## InSb-IV (Cmcm, no. 63), uniaxial [100] strain of +2.4%
HSE12s results
remark: without LO-TO splitting
highest zone-center phonon: 162 cm⁻¹
observed: unstrained InSb (F-43m): highest zone-centre phonon 179.5 cm⁻¹ (300 K, THz-TDS and far-FTIR reflectivity)

## Ba2GaAl (R3m, no. 160), (0001) in-plane biaxial strain of +4.5%
HSE06 results
remark: without LO-TO splitting
highest zone-center phonon: 254 cm⁻¹

## InGa3P3Sb (R3m, no. 160)
SevenNet-0 (machine-learned potential) results
remark: without LO-TO splitting
highest zone-center phonon: 344 cm⁻¹

## BaCdSn2Se4 (C2/m, no. 12)
PBEsol results
remark: without LO-TO splitting
highest zone-center phonon: 167 cm⁻¹

## Sn5GeSi4C2 (Cm), -1% biaxial strain in the (001) plane
r2SCAN results
remark: without LO-TO splitting
highest zone-center phonon: 798 cm⁻¹

## YRu2Ga3 (P6/mmm)
PBEsol results
remark: without LO-TO splitting
highest zone-center phonon: 292 cm⁻¹

## Ti2SiN (R-3m, no. 166)
r2SCAN results
remark: without LO-TO splitting
highest zone-center phonon: 609 cm⁻¹

## Sc2FeCuCo4C2 (I4/mmm, no. 139), under 2 GPa
SevenNet-l3i5 (machine-learned potential) results
remark: without LO-TO splitting
highest zone-center phonon: 624 cm⁻¹

## Zr4Au (I4/mmm)
HSE06 results
remark: without LO-TO splitting
highest zone-center phonon: 190 cm⁻¹

## In4GaPAs4 (Imm2, no. 44), uniaxial [010] strain of -0.8%
r2SCAN results
remark: without LO-TO splitting
highest zone-center phonon: 320 cm⁻¹

## BeZn5S6 (P3m1)
r2SCAN results
remark: without LO-TO splitting
highest zone-center phonon: 590 cm⁻¹

## TaNbPt (Fmmm)
SevenNet-l3i5 (machine-learned potential) results
remark: doubtful: it relaxed to a cell whose proportions differ from the given one's by over 8%; without LO-TO splitting
highest zone-center phonon: 234 cm⁻¹

## PtNO2F6 (Cmmm, no. 65)
r²SCAN+D3(BJ) results
remark: without LO-TO splitting
highest zone-center phonon: 2446 cm⁻¹

## ZnIn2SnN4 (I-4, no. 82)
LDA results
remark: without LO-TO splitting
highest zone-center phonon: 617 cm⁻¹

## Y2SbSe (P4/mmm, no. 123)
HSE06 results
remark: without LO-TO splitting
highest zone-center phonon: 209 cm⁻¹

## Nb4Mo3Ni (Pmmm)
r2SCAN results
remark: without LO-TO splitting
highest zone-center phonon: 255 cm⁻¹

## delafossite CuAlO2 (R-3m, no. 166), +1.5% equibiaxial strain in (10-10), other strain components zero
PET-OMat-S (machine-learned potential) results
remark: without LO-TO splitting
highest zone-center phonon: 693 cm⁻¹
observed: unstrained CuAlO2 (delafossite, R-3m): highest zone-centre phonon 767 cm⁻¹ (powder, Raman spectroscopy)

## Nb2Ni3RhAl6 (I4mm, no. 107)
r2SCAN results
remark: without LO-TO splitting
highest zone-center phonon: 368 cm⁻¹

## InGa5AlSb7 (R3m, no. 160)
r2SCAN results
remark: without LO-TO splitting
highest zone-center phonon: 322 cm⁻¹

## BaCa3O4 (P4/mmm, no. 123)
r2SCAN results
remark: without LO-TO splitting
highest zone-center phonon: 510 cm⁻¹

## TiCuIn (P63/mmc, no. 194)
PBEsol results
remark: without LO-TO splitting
highest zone-center phonon: 247 cm⁻¹

## YRuCu (Imma, no. 74), (001) in-plane biaxial strain of -2%
r2SCAN results
remark: without LO-TO splitting
highest zone-center phonon: 266 cm⁻¹

## Sr2CdSb2 (Cmc21, no. 36)
PET-MAD-S 1.6 (machine-learned potential) results
remark: without LO-TO splitting
highest zone-center phonon: 160 cm⁻¹

## Ca3Cu2Zn2P4 (P-3m1, no. 164), uniaxial [0001] strain of -3%
r2SCAN results
remark: without LO-TO splitting
highest zone-center phonon: 331 cm⁻¹